| Crystal | Space group | System | Functional | Remark | Result | experiment |
|---|---|---|---|---|---|---|
| RbHgCl$_{3}$ | Pm$\bar{3}$m | - | PET-MAD-S 1.6 (machine-learned potential) | - | volume 30 Å³ per atom | - |
| LaTaO4 | P-4m2 | - | HSE06@PBE | - | calculated band gap E$_{g}$ 3.9 eV | - |
| In$_{2}$Bi | Fd$\bar{3}$m | - | PET-OMat-S (machine-learned potential) | - | volume 30 Å³ per atom | - |
| Zn2SnSiO6 | R3 | +2% biaxial strain in the (11-20) plane | HSE06@PBE | - | calculated band gap E$_{g}$ 3.7 eV | - |
| CuScCl$_{4}$ | P2/m | keeping the CuInCl$_{4}$ lattice | DFT (r2SCAN) | doubtful | directionally averaged hole effective mass (harmonic mean) 2.409 m_0 | - |
| Ba$_{2}$LiScO$_{4}$ | P4/mmm | ε$_{biax}$ = -0.5% in the (001) plane | DFT-PBEsol | - | unit cell dimension a 4.088 Å; c-axis length 8.020 Å; ρ$_{calc}$ 4.838 g/cm3; average distance from each atom to its closest neighbor 2.116 Å; minimum distance from O to its nearest neighbors 1.771 Å; first-shell O bond distance (max.) 2.044 Å | - |
| cobalt monogermanide (CoGe) | R$\bar{3}$m | - | rSCAN | doubtful: it includes the strain energy of another functional's geometry | formation energy from the elements 0.2 eV/atom | - |
| SiO2 | Pccn | +2% biaxial strain in the (100) plane | PET-OMAD-S+D3(BJ) (machine-learned potential) | - | E$_{strained}$ − E$_{unstrained}$ 6.442 meV per atom; average in-plane stress (tensile positive) 3.817 GPa | - |
| Ba$_{3}$ZrTi$_{2}$O$_{9}$ | Pmm2 | pressurized to 6 GPa | DFT (r2SCAN) | - | volume 13 Å³ per atom | - |
| In$_{4}$GaP$_{4}$As | Cm | ε$_{biax}$ = +1% in the (001) plane | DFT-PBEsol | - | directionally averaged hole effective mass (harmonic mean) 0.092 m_0; E$_{strained}$ − E$_{unstrained}$ 1.471 meV per atom; average in-plane stress (tensile positive) 0.972 GPa | - |
| Li$_{6}$CaCl$_{8}$ | Fm$\bar{3}$m | - | DFT (LDA) | - | directionally averaged hole effective mass (harmonic mean) 1.057 m_0 | - |
| W3MoS7Se | P3m1 | -1% uniaxial strain along [1-100] | GFN1-xTB (tight binding) | - | volume 17 Å³ per atom | - |
| Ag$_{4}$PdNiSn$_{2}$ | Pm | ε$_{biax}$ = +2% in the (001) plane | DFT-PBE | - | calculated band gap E$_{g}$ 0.0 eV | - |
| HfMoCN | P3m1 | under +6.75% shear between [11$\bar{2}$0] and [0001] | DFT-PBE | - | electronic density of states near the Fermi level (within about 0.2 eV) 0.380 states/eV per atom; mean magnitude of the group velocity on the Fermi surface 3.803 10⁵ m/s; E$_{strained}$ − E$_{unstrained}$ 18.57 meV per atom; shearing stress (τ) 7.942 GPa | - |
| arsenous iodide (AsI$_{3}$) | P$\bar{3}$1m | - | DFT-PBE | doubtful: it includes the strain energy of another functional's geometry | formation energy from the elements -0.3 eV/atom | AsI3 (D0_5, trigonal, R-3): formation enthalpy -58.2 kJ/mol (298 K) |
| W$_{3}$O$_{5}$Se$_{4}$ | Amm2 | - | DFT (LDA) | - | volume 21 Å³ per atom | - |
| In4SbAs3 | P-43m | - | SevenNet-l3i5 (machine-learned potential) | - | empirically estimated Vickers hardness 2.777 GPa; longitudinal sound speed in the polycrystalline material 3.551 km/s; polycrystalline transverse sound velocity 1.853 km/s; Debye temperature from elastic wave velocities 196.0 K | - |
| TaNbVN$_{3}$ | P3m1 | pressurized to 8 GPa | SevenNet-l3i5 (machine-learned potential) | - | volume 10 Å³ per atom | - |
| SnWO$_{5}$ | I4mm | - | DFT-PBEsol | doubtful | electron effective mass m* 1.08 m_0 | - |
| TiGeO$_{4}$ | P$\bar{4}$2$_{1}$m | ε$_{biax}$ = -1.5% in the (001) plane | DFT-PBE | - | calculated E$_{g}$ (direct) 1.442 eV | - |
| B3 zinc monoxide | - | - | rigid-ion Morse (force field) | - | volume 12 Å³ per atom | ZnO (P63mc): volume 11.90 Å³/atom (298 K, diffraction) |
| Ni4GeSi | Pmn21 | -1% uniaxial strain along [010] | DFT-PBE | - | electronic density of states near the Fermi level (within about 0.4 eV) 0.448 states/eV per atom | - |
| Cu$_{2}$PbGeS$_{4}$ | I$\bar{4}$ | ε$_{biax}$ = +1.2% in the (001) plane | PET-MAD-S 1.6 (machine-learned potential) | without LO-TO splitting | maximum zone-center phonon frequency (no LO-TO splitting) 330 1/cm | - |
| Au2Ag7Sn3 | Amm2 | - | PET-OMAD-S (machine-learned potential) | - | lowest zone-center optical phonon frequency (negative if imaginary) 24.41 1/cm | - |